Computed values

At the DD-r2SCANH level, orthorhombic ordered Mg<sub>0.75</sub>Zn<sub>0.25</sub>O (space group #47) (P = 12 GPa) shows a calculated smallest direct gap of 7.594 eV.
At the HSE06 hybrid DFT level, tetragonal CdInAlSe<sub>4</sub> (space group #82) shows a calculated smallest direct gap of 2.365 eV.
According to TPSS, monoclinic SrSF (space group #12) has a calculated smallest direct gap of 2.874 eV.
At the vdW-DF-cx level, powellite (CaMoO<sub>4</sub>) shows a calculated smallest direct gap of 3.584 eV. Experimentally, it has a band gap of 4.76 eV (single crystal, optical absorption edge).
According to revTPSS, rhombohedral SbAlF<sub>6</sub> (space group #148) has a calculated smallest direct gap of 4.776 eV.
At the HSE06+D3 level, YAlSe3 (space group R3m) (on the lattice of BiAlSe3) shows a calculated smallest direct gap of 2.821 eV.
According to HSE06 hybrid DFT, InAl2N3 (space group P-3m1) (+0.8% uniaxial strain along [11-20]) has a calculated smallest direct gap of 4.162 eV.
At the ωB97X level, HgZnSSe (space group P3m1) (+3% biaxial strain in the (0001) plane) shows a calculated smallest direct gap of 5.008 eV.
According to ωB97X, Ga2B4As3Sb3 (space group P3m1) has a calculated smallest direct gap of 5.434 eV.
According to DD-PBE0, orthorhombic BeCdZn<sub>2</sub>Se<sub>4</sub> (space group #25) has a calculated smallest direct gap of 2.444 eV.
According to DD-r2SCANH, cubic Rb<sub>3</sub>BiSe<sub>4</sub> (space group #217) has a calculated smallest direct gap of 2.250 eV.
At the r2SCAN0 level, trigonal Cd<sub>3</sub>Zn<sub>5</sub>S<sub>5</sub>Se<sub>3</sub> (space group #156) shows a calculated smallest direct gap of 3.130 eV.
According to HSE06+D3(BJ), monoclinic ZrSnPtS<sub>6</sub> (space group #8) (lattice parameters set to ZrSnPtSe<sub>6</sub> values) has a calculated smallest direct gap of 2.104 eV.
At the HSE06 hybrid DFT level, Cs2KBr3 (space group P-3m1) shows a calculated smallest direct gap of 5.404 eV.
At the RS-DDH level, AlAs (ε_[110] = +3%, uniaxial) shows a calculated smallest direct gap of 2.537 eV. As measured, unstrained AlAs (F-43m) has a smallest direct gap of 3.0 eV (approximate).
According to DSH, orthorhombic InAl<sub>2</sub>B<sub>2</sub>N<sub>5</sub> (space group #44) (+3% [001] uniaxial strain, lateral dimensions fixed) has a calculated smallest direct gap of 3.935 eV.